{"formula": "C24H18NPS", "sg": "P-1", "case": "at 2 GPa", "xc": "RS-DDH", "calculated band gap [eV]": 4.56}
{"formula": "Fe₂Pd₈Ir", "sg": "No. 12", "xc": "MACE-MPA-0 (machine-learned potential)", "remark": "without LO-TO splitting", "highest zone-center phonon [cm-1]": 207}
{"formula": "magnesium orthotitanate (Mg₂TiO₄)", "sg": "No. 74", "case": "at 12 GPa", "xc": "HSE06", "calculated band gap [eV]": 5.23}
{"formula": "AlSbSe₂Te", "sg": "No. 156", "xc": "r2SCAN+rVV10", "volume [Å³/atom]": 25.8}
{"formula": "Ta₄Nb₃", "sg": "No. 191", "case": "on the lattice of Ta4V3", "xc": "HSE06", "calculated band gap [eV]": 0.00}
{"formula": "In₆P₄AsSb", "sg": "No. 156", "case": "-3% biaxial strain in the (0001) plane", "xc": "GFN1-xTB (tight binding)", "volume [Å³/atom]": 26.9}
{"formula": "A15 V₃Sn", "sg": "No. 223", "xc": "LDA", "density of states within about 0.2 eV of the Fermi level [states/eV per atom]": 1.617}
{"formula": "SrRuSn₃", "sg": "No. 107", "xc": "r2SCAN", "calculated band gap [eV]": 0.00}
{"formula": "Pb₅CdS₃Te₃", "sg": "No. 156", "xc": "SevenNet-l3i5 (machine-learned potential)", "remark": "without LO-TO splitting", "highest zone-center phonon [cm-1]": 213}
{"formula": "1T-vanadium disulfide", "sg": "No. 164", "case": "-1.5% biaxial strain in the (10-10) plane", "xc": "PBEsol+DMFT", "largest lasting moment of a d shell in the paramagnet [μB]": 0.346, "largest instantaneous moment of a d shell [μB]": 1.817, "mass enhancement of the quasiparticles": 1.345}
{"formula": "C₁₇H₂₂B₁₀", "sg": "No. 2", "xc": "PET-OMAD-S+D3(BJ) (machine-learned potential)", "remark": "without LO-TO splitting", "highest zone-center phonon [cm-1]": 3115}
{"formula": "TaRhNi2", "sg": "P4/mmm", "xc": "HSE06", "density of states within about 0.2 eV of the Fermi level [states/eV per atom]": 0.165, "mean Fermi velocity [10⁵ m/s]": 4.331, "shear modulus (Hill average) [GPa]": 124.1, "Young's modulus (Hill average) [GPa]": 320.6, "elastic constant C11 [GPa]": 391.1, "elastic constant C12 [GPa]": 218.3}
{"formula": "BaPtS₃", "sg": "No. 194", "xc": "LDA", "calculated smallest direct gap [eV]": 0.815}
{"formula": "BaTeBr", "sg": "No. 71", "xc": "PBEsol", "remark": "doubtful", "electron effective mass [m_e]": 0.21}
{"formula": "KLiAgAs", "sg": "No. 160", "xc": "MACE-MPA-0 (machine-learned potential)", "shear modulus (Hill average) [GPa]": 14.11, "Young's modulus (Hill average) [GPa]": 35.49, "elastic constant C11 [GPa]": 78.97, "elastic constant C12 [GPa]": 23.61, "elastic constant C13 [GPa]": 2.35, "elastic constant C33 [GPa]": 33.21}
{"formula": "LaPt₂Ni", "sg": "No. 123", "xc": "BEEF-vdW", "density of states within about 0.2 eV of the Fermi level [states/eV per atom]": 0.862, "mean Fermi velocity [10⁵ m/s]": 2.993, "shear modulus (Hill average) [GPa]": 45.23, "Young's modulus (Hill average) [GPa]": 120.2, "elastic constant C11 [GPa]": 160.5, "elastic constant C12 [GPa]": 83.67}
{"formula": "Ag₂Ta₂Se₅S", "sg": "No. 8", "case": "+2% uniaxial strain along [010]", "xc": "r2SCAN", "density of states within about 0.2 eV of the Fermi level [states/eV per atom]": 0.022, "energy relative to the unstrained cell [meV/atom]": 3.402, "uniaxial stress, positive in tension [GPa]": 2.615}
{"formula": "VCr7", "sg": "P4/mmm", "xc": "TPSS", "remark": "doubtful: it includes the strain energy of another functional's geometry", "formation energy [eV/atom]": -0.02}
{"formula": "MgZnGeSiAs₄", "sg": "No. 82", "case": "+2.4% uniaxial strain along [110], other dimensions held", "xc": "LDA", "calculated smallest direct gap [eV]": 0.585}
{"formula": "RhPd4Zn5", "sg": "P4/mmm", "xc": "HSE06", "remark": "doubtful: it includes the strain energy of another functional's geometry", "formation energy [eV/atom]": -0.70}
{"formula": "Ti₃C", "sg": "No. 63", "xc": "r2SCAN", "density of states within about 0.2 eV of the Fermi level [states/eV per atom]": 0.831}
{"formula": "chalcopyrite MgSiN2", "sg": "I-42d", "xc": "PBEsol", "calculated smallest direct gap [eV]": 3.560, "experimental value": "MgSiN2 (Pna21): smallest direct gap 6.35 eV (film, optical transmittance)"}
{"formula": "AsSeO", "sg": "No. 139", "xc": "HSE06", "remark": "doubtful: it includes the strain energy of another functional's geometry", "formation energy [eV/atom]": -0.23}
{"formula": "WTeO6", "sg": "Cmmm", "xc": "MACE-MPA-0 (machine-learned potential)", "volume [Å³/atom]": 15.3}